{"compound": "CdAuPd4", "space_group": "C2/m", "method": "r2SCAN", "E_f [eV/atom]": -0.24}
{"compound": "TlTi3N", "space_group": "Pm-3m", "method": "r2SCAN", "net magnetic moment μ [μB per atom]": 0.00}
{"compound": "NbO(AsO4)", "space_group": "P4/n", "method": "HSE06", "BTE-calculated κ_latt in the direction of easiest heat flow at room temperature (DFT-HSE06) [W m⁻¹ K⁻¹]": 9.80}
{"compound": "SnMnLi2Se4", "space_group": "I-4", "method": "r2SCAN", "net magnetic moment μ [μB per atom]": 0.00}
{"compound": "Mg3Sn", "space_group": "P63/mmc", "method": "r2SCAN, for the best-conducting or the mean polarisation", "lowest plasmon energy (best-conducting or mean polarization) [eV]": 12.52}
{"compound": "K2NiF4-type PbBa2O4", "method": "HSE06", "static relative permittivity": 30.5}
{"compound": "AlFe3Ho2", "space_group": "R-3m", "method": "r2SCAN", "remark": "4f moments left out", "net magnetic moment μ [μB per atom]": 0.00}
{"compound": "V3MoO6", "space_group": "R3", "method": "Meep, on r2SCAN+U with the gap of HSE06", "extinction ratio of the wire grid at 365 nm [dB]": 7.6, "WGP transmission T (λ = 365 nm) [%]": 80}
{"compound": "Mg3HgO4", "space_group": "Cm", "method": "HSE06", "E_f [eV/atom]": -2.03}
{"compound": "InLuO3", "space_group": "Ibca", "system": "temperature: 300", "method": "r2SCAN", "c-axis lattice thermal conductivity at room temperature from the Boltzmann transport equation with r2SCAN [W m⁻¹ K⁻¹]": 9.74}
{"compound": "Hf4N", "space_group": "Cmce", "method": "r2SCAN", "width of the hyperbolic energy window [eV]": 0.00, "C*": 1, "color coordinate L*": 77, "redness (a*)": 0.00, "CIE 1976 colour parameter b*": 1, "smallest principal value of ħω_p [eV]": 1.80}
{"compound": "NiHo2BaO5", "space_group": "Immm", "system": "temperature: 300, mass of: Ba, mass: 28.0", "method": "Boltzmann equation in r2SCAN+U, with Ba's mass set to 28", "remark": "without scattering by spins", "b-axis lattice thermal conductivity κ_l at room temperature from Boltzmann transport theory in r2SCAN+U, with one element assigned a different mass [W m⁻¹ K⁻¹]": 3.52, "κ_L along c at room temperature (r2SCAN+U BTE, modified mass for one element) [W m⁻¹ K⁻¹]": 3.41}
{"compound": "Be3ZnSe4", "space_group": "P-43m", "method": "r2SCAN+rVV10", "net magnetic moment μ [μB per atom]": 0.00}
{"compound": "niningerite (MgS)", "method": "r2SCAN+rVV10", "LTC in the direction of easiest heat flow at room temperature from the phonon Boltzmann equation at the r2SCAN level [W m⁻¹ K⁻¹]": 19.05}
{"compound": "Bi4AlGa3 (210) surface", "space_group": "P-43m", "method": "r2SCAN", "E_surf [J m-2]": 0.53}
{"compound": "TiFeSr3O7", "space_group": "Aea2", "system": "temperature: 300", "method": "r2SCAN+U", "relative weight of four-phonon processes in the scattering of heat-conducting phonons at room temperature (r2SCAN+U Boltzmann transport) [%]": 8.2, "r2SCAN+U BTE phonon MFP at 50% thermal conductivity accumulation at room temperature [nm]": 30.5}
{"compound": "monazite-type CaSeO4", "method": "HSE06", "computed minimum direct band gap [eV]": 5.89}
{"compound": "Sr2Al6O11", "space_group": "Pnnm", "method": "r2SCAN0", "static relative permittivity": 10.3}
{"compound": "CdSnF6", "space_group": "R-3", "method": "r2SCAN", "ρ [g cm⁻³]": 4.78, "ΔE vs. competing phases [meV atom⁻¹]": -72, "cohesive energy (E_coh) [eV/atom]": 3.85}
{"compound": "Y3SnC", "space_group": "Pm-3m", "method": "r2SCAN+rVV10", "mean atomic volume [Å³ per atom]": 23.1}
{"compound": "Al2MgSe2S2", "space_group": "R-3m", "method": "r2SCAN+rVV10", "splitting between the lowest and next conduction bands at the conduction band minimum [eV]": 0.13, "minimum splitting between the top two valence bands near the VBM [eV]": 0.00, "lowest hole effective mass in any crystal direction [mₑ]": 1.89, "energy separation between the VBM and the opposite-spin valence band edge [eV]": 0.00, "separation ΔE between the top valence band and the next lower band at the hole band edge [eV]": 0.00}
{"compound": "SrO2", "space_group": "I4/mmm", "method": "r2SCANh", "net magnetic moment μ [μB per atom]": 0.00}
{"compound": "Rh4Mg3B2", "space_group": "P2/m", "method": "r2SCAN", "E_f [eV/atom]": -0.56}
{"compound": "ScYSrTe4", "space_group": "Pnma", "method": "r2SCAN+rVV10", "E_f [eV/atom]": -1.70}
{"compound": "Zn5Cr", "space_group": "Cmmm", "method": "PBEsol", "fully quasi-harmonic average linear thermal expansivity at room temperature using the PBEsol functional [ppm/K]": 23.1, "fraction of the positive contribution to thermal expansion canceled by modes with negative Grüneisen parameters at room temperature (PBEsol) [%]": 0.00}
{"compound": "SnCaGeO5", "space_group": "C2/c", "method": "r2SCAN", "ρ [g cm⁻³]": 5.03, "ΔE vs. competing phases [meV atom⁻¹]": -16, "cohesive energy (E_coh) [eV/atom]": 5.23}
{"compound": "cubic NiAs2", "method": "r2SCAN", "mean atomic volume [Å³ per atom]": 15.8, "experiment": "volume = 16.01 Å³/atom (diffraction)"}
{"compound": "Y2Ge2O7", "space_group": "P2_1/c", "method": "HSE06", "computed bandgap [eV]": 5.74}
{"compound": "ScCuBa2O4", "space_group": "P4/mmm", "method": "r2SCAN0", "static relative permittivity": 16.0}
{"compound": "GaPdPr", "space_group": "Pnma", "method": "r2SCAN", "mean atomic volume [Å³ per atom]": 21.2}
{"compound": "MgAg2GeTe4", "space_group": "I-42m", "method": "Boltzmann equation in r2SCAN", "relative coherence contribution to the lattice thermal conductivity at room temperature (BTE, r2SCAN) [%]": 8.66, "lattice thermal conductivity anisotropy ratio κ_max/κ_min at room temperature (BTE, r2SCAN)": 1.41, "lowest principal lattice thermal conductivity at room temperature from the phonon Boltzmann equation with r2SCAN force constants [W m⁻¹ K⁻¹]": 0.88, "⟨Γ/ω⟩ (phonon BTE, r2SCAN, 300 K) [%]": 4.30, "κ_l,avg at room temperature (r²SCAN) [W m⁻¹ K⁻¹]": 1.1}
{"compound": "CuScS2", "space_group": "P3m1", "system": "(11-20) surface", "method": "r2SCAN", "E_surf [J m-2]": 0.73}